Computed values

## CoNiGeSi [Pm], -1% uniaxial deformation along [001]
DFT-PBEsol results
cell volume per atom: 12.2 Å^3/atom

## Hf-Cu-Al compound Hf2CuAl3 [Cm]
DFT (LDA) results
average DOS within approximately ±0.2 eV of the Fermi level: 0.369 states/eV per atom

## MgZnO2 [P3m1], +0.5% biaxial strain in the (0001) plane
PET-OMat-S+D3(BJ) (machine-learned potential) results
strain-induced change in total energy: 0.326 meV/atom
average in-plane stress (tensile positive): 0.870 GPa

## Cs2LiIrC6N6 [Fm-3m], +2.4% biaxial strain in the (001) plane
DFT (LDA) results
cell volume per atom: 18.6 Å^3/atom
expt.: unstrained Cs2LiIrC6N6 (Fm-3m): volume = 19.25 Å³/atom (diffraction)

## vanadium iron cobalt germanide VFeCoGe [F-43m]
SCAN results
magnetic moment: 0.50 μB per atom
expt.: VFeCoGe (alloy, Im-3m): saturation moment per atom = 0.4481 μB (100 K, magnetization isotherm to 3 T)

## lutetium cobalt carbide Lu2CoC4 [Ibam]
DFT-PBE results
magnetic moment: 0.07 μB per atom

## CdI2-type MgBr2 [P-3m1], -1% biaxial strain in the (0001) plane
PET-MAD-S 1.6+D3(BJ) (machine-learned potential) results
cell volume per atom: 26.1 Å^3/atom

## Cd2SSe [P4/mmm], +1.6% uniaxial deformation along [001]
PBEsol+SOC results
strain-induced change in total energy: 1.735 meV/atom
uniaxial stress σ (positive in tension): 1.607 GPa

## Pd-Ni-Au-Ag compound PdNiAuAg [Cm]
DFT-r2SCAN results
remark: doubtful: it includes the strain energy of another functional's geometry
heat of formation: 0.06 eV atom⁻¹

## Au-Cu-Al compound Au4CuAl5 [P-6m2]
DFT-PBEsol results
volumetric mass density: 10.27 g cm⁻³
mean nearest-neighbor separation: 2.646 Å
length of lattice vector a: 3.025 Å
lattice parameter c: 20.12 Å
average distance from the Au site to its 12 nearest neighbors: 2.860 Å

## GeBiSbTe4, atomically thin sheet
WC results
calculated minimum direct band gap: 0.629 eV

## Lu-Pt compound LuPt5 [P6/mmm]
rSCAN results
average DOS within approximately ±0.2 eV of the Fermi level: 0.684 states/eV per atom

## 4H-silicon carbide [P63mc], -0.8% (11-20) biaxial strain
DFT-PBE results
remark: doubtful: the result may have an error that comes from the set-up or the analysis
average electron effective mass: 0.35 m_0
expt.: unstrained SiC (4H, P63mc): electron mass = 0.36 m_e (conductivity)

## CdTe (cadmium telluride) [P63mc]
HSE06@PBE results
calculated Eg: 1.45 eV
expt.: CdTe (F-43m): band gap = 1.45 eV (298 K)

## Fe3Mn4Pt [I4/mmm]
DFT (LDA) results
remark: doubtful: a missing or small moment may come from starting with too little spin, or none
average DOS within approximately ±0.2 eV of the Fermi level: 1.497 states/eV per atom

## magnesium cadmium selenide MgCd2Se3 [P21], ε = +1% along [010], all other strain components zero
HSE03 results
calculated minimum direct band gap: 1.960 eV

## MgCdHF3 [Cmcm], +0.5% (001) biaxial strain
HSE06+D3(BJ) results
calculated minimum direct band gap: 6.343 eV

## cadmium lead selenide CdPbSe2 [R-3m]
MACE-MPA-0 (machine-learned potential) results
cell volume per atom: 26.7 Å^3/atom

## rhodium platinum oxide RhPtO4 [Cmmm], -1.5% uniaxial deformation along [010]
DFT-PBEsol results
remark: doubtful: the average over energy may be far from the value at the Fermi level itself, and can even change the other way
average DOS within approximately ±0.2 eV of the Fermi level: 0.654 states/eV per atom

## cesium germanide CsGe [Cmcm]
DFT-PBEsol results
remark: doubtful
average Fermi velocity: 2.617 10⁵ m/s

## WMoS2Se2 [P3m1], at 2 GPa
GFN1-xTB (tight binding) results
cell volume per atom: 17.5 Å^3/atom

## Cu-In compound CuIn [P4/mmm], starting from the P4/mmm structure
DFT-PBEsol results
length of lattice vector a: 3.026 Å
lattice parameter c: 3.639 Å
volumetric mass density: 8.890 g cm⁻³
mean nearest-neighbor separation: 2.809 Å
shortest Cu–X distance (X any atom): 2.809 Å

## Co-Ag-Ni compound Co5AgNi4 [P3m1]
PET-OMat-S (machine-learned potential) results
heat of formation: 0.11 eV atom⁻¹

## HfTaC2 [Cm]
DFT-r2SCAN results
cell volume per atom: 11.7 Å^3/atom